Computed values

| compound | symmetry | case | functional | remark | volume [Å³ per atom] | expt. |
|---|---|---|---|---|---|---|
| ordered Ba0.5Sr0.5Te | R-3m, No. 166 | uniaxial [11-20] strain of -1.5% | PBEsol | - | 38.6 | - |
| Co2GeZr | Immm, No. 71 | - | PBEsol | - | 13.4 | - |
| MoTa3 | Fm-3m, No. 225 | - | LAK | - | 18.2 | - |
| Ga3Al5 | Cmmm | - | HSE06 | doubtful: it relaxed to a cell whose proportions differ from the given one's by over 8% | 16.8 | - |
| As2Ga4NP | I-42m, No. 121 | - | r2SCAN | - | 18.7 | - |
| Cs2PbF6 | P-3m1 | at 3 GPa | PBE0 | - | 18.6 | - |
| ordered Cd0.75Hg0.25S | R3m, No. 160 | - | r2SCAN | - | 25.5 | - |
| HfS6Sn2 | R-3, No. 148 | - | optB88-vdW | - | 23.5 | - |
| PtSi2SrZn | F222, No. 22 | - | PET-OMat-S (machine-learned potential) | - | 18.6 | - |
| ordered Cd0.6Zn0.4Te | R3m, No. 160 | uniaxial [11-20] strain of -1.5% | r2SCAN | - | 32.3 | - |
| wolframite-type NbO4Sc | - | uniaxial [001] strain of -1% | HSE06 | - | 11.5 | - |
| Au2Bi2Sn | P21/m, No. 11 | - | r2SCAN | - | 27.1 | - |
| BaCa2P2 | P-3m1, No. 164 | - | mBEEF | - | 31.4 | - |
| K2ZnGeCl6 | R3 | +1.5% biaxial strain in the (10-10) plane | PBEsol | - | 31.4 | - |
| PPt3Y | P4mm, No. 99 | under biaxial strain of -1% in the (001) plane | MS-PBEl | - | 16.9 | - |
| RbK2NaBr4 | P2/m | +3% biaxial strain in the (001) plane | r2SCAN | - | 36.2 | - |
| AgNiTi | I4mm, No. 107 | - | HSE06 | - | 14.5 | - |
| InNY3 | Pm-3m, No. 221 | under biaxial strain of +2.25% in the (001) plane | r2SCAN | - | 23.0 | - |
| ordered Hg0.5Zn0.5Se0.375S0.625 | P1, No. 1 | - | LDA | - | 22.6 | - |
| antifluorite Mg2Si | - | - | HSE06 | - | 21.1 | volume = 21.22 Å³/atom (diffraction) |
| HfAuCoZn | F-43m | - | PET-OMat-S (machine-learned potential) | not the ground state | 16.0 | - |
| Ag2GeMgS4 | I-42m, No. 121 | - | TM | - | 22.0 | - |
| Cl2OZn2 | P-3m1, No. 164 | - | LDA | - | 15.1 | - |
| ordered ZnSn0.5Si0.5P2 | I-4, No. 82 | - | r2SCAN | - | 20.7 | - |
| Cs2NaNbSe4 | I-42m, No. 121 | - | HISS | - | 35.5 | - |
| Ni5Zr | Cmmm, No. 65 | - | AM05 | - | 11.9 | - |
| MnFeAl2 | Fm-3m | - | r2SCAN | - | 13.2 | - |
| ordered Ta0.25Nb0.75S2 | C2/m, No. 12 | - | HSE06+D3(BJ) | - | 17.8 | - |
| CdCl3Fr | Pm-3m, No. 221 | - | LAK | - | 30.2 | - |
| AlTiZr2 | I4/mmm, No. 139 | - | TM | - | 19.4 | - |
| monoclinic Ga2O3 | - | - | SevenNet-l3i5 (machine-learned potential) | - | 11.0 | volume = 10.44 Å³/atom (273 K, diffraction) |
| Ga3In3S2SeTe3 | P1, No. 1 | - | LDA | doubtful: it relaxed to a cell whose proportions differ from the given one's by over 8% | 26.2 | - |